Simulation summary

Lu-Pt-Al compound Lu$_{2}$PtAl$_{3}$ (R$\bar{3}$m, #166); MS2; V/N: 18.1 Å^3/atom
barium gold phosphide (Ba$_{2}$AuP) (Fm$\bar{3}$m, #225); PBEsol+D3; V/N: 28.8 Å^3/atom
zirconium aluminum selenide (ZrAlSe) (P4/nmm, #129); HISS; V/N: 19.5 Å^3/atom
YTeF (R$\bar{3}$m, #166); DFT-HSE06; V/N: 24.4 Å^3/atom
platinum selenide (PtSe$_{2}$) (Fd$\bar{3}$m, #227); PET-OMAD-S+D3(BJ) (machine-learned potential); V/N: 21.5 Å^3/atom; vs measured: PtSe2 (P-3m1): volume 20.18 Å³/atom (diffraction)
Ti$_{2}$Sn$_{3}$S$_{7}$Se$_{3}$ (P3m1, #156), [11$\bar{2}$0] axis strained uniaxially by +1.5%; PET-OMAD-S+D3(BJ) (machine-learned potential); V/N: 20.4 Å^3/atom
Cd-La-Au-Ga compound CdLaAuGa (F$\bar{4}$3m, #216); SCAN; V/N: 22.4 Å^3/atom
zirconium copper arsenide (Zr$_{2}$CuAs$_{3}$) (P$\bar{4}$m2, #115); BEEF-vdW; V/N: 18.9 Å^3/atom